First-principles data

| crystal | symmetry | case | theory | calculated energy band gap [eV] | experiment |
|---|---|---|---|---|---|
| alpha-LiBi(110) | - | 7.1 Å thick film | PBE | 0.00 | bulk LiBi (P4/mmm): band gap = 0 eV (a metal, no gap) |
| zinc-blende CuCl | F-43m | - | GLLB-SC | 2.58 | band gap = 3.31 eV |